Calculated properties

| crystal | space group | functional | remark | mean atomic volume [Å³ per atom] | measured |
|---|---|---|---|---|---|
| Mg2Zn6S6SeTe | Cm | SevenNet-l3i5+D3(BJ) (machine-learned potential) | - | 21.6 | - |
| InGaAsBi | R3m | PET-OMAD-S (machine-learned potential) | - | 29.8 | - |
| W4TaMo3 | Pm | EAM (force field) | - | 16.8 | - |
| Al8SbAs5Bi2 | I-42m | PET-OMAD-S (machine-learned potential) | - | 25.6 | - |
| graphite (carbon) | P63/mmc | rVV10 | - | 8.9 | volume = 8.82 Å³/atom (diffraction) |
| ReWMoO9 | P3m1 | PET-MAD-S 1.6 (machine-learned potential) | - | 13.5 | - |
| FeCoNi | I4mm | MACE-MPA-0 (machine-learned potential) | - | 11.3 | - |
| Sc2AlN3 | I4/mmm | GGA-PBEsol | - | 10.4 | - |
| vanadium dioxide(R) | - | PET-OMat-S (machine-learned potential) | doubtful: it relaxed to a cell whose proportions differ from the given one's by over 8% | 10.3 | volume = 9.77 Å³/atom (diffraction) |
| ZrSSe | P3m1 | PBE+D3(BJ) | - | 23.1 | - |
| ThPt2Si2 | P4/nmm | r2SCAN meta-GGA | - | 17.9 | - |
| CaNi2Si | P63/mmc | GGA-PBEsol | - | 16.4 | volume = 17.16 Å³/atom (diffraction) |
| Ti4TaNbRu6 | Amm2 | GGA-PBEsol | - | 14.6 | - |
| MgZnCd2O4 | Amm2 | MACE-MPA-0 (machine-learned potential) | - | 15.3 | - |
| NbWMoReS8 | Pmm2 | r2SCAN+rVV10 | - | 18.1 | - |
| Ta2NbC3 | Immm | PET-MAD-S 1.6 (machine-learned potential) | - | 11.2 | - |
| GeSc2Te4 | I-4m2 | GGA-PBEsol | - | 27.8 | - |
| ZrWN2O2 | Pc | PET-MAD-S 1.6 (machine-learned potential) | - | 11.1 | - |
| AlIn3P4 | P-43m | GGA-PBEsol | - | 24.0 | - |
| Sc3Al2N5 | Immm | GGA-PBE | - | 10.3 | - |
| CoNi2Fe | P4/mmm | GGA-PBEsol | - | 10.6 | - |
| cubic calcium titanate | Pm-3m | LAK | - | 11.7 | CaTiO3 (Pnma): volume = 11.18 Å³/atom (diffraction) |
| HfWO5 | Pm | GGA-PBEsol | - | 13.6 | - |
| YTeCl | P63mc | r2SCAN meta-GGA | - | 32.7 | - |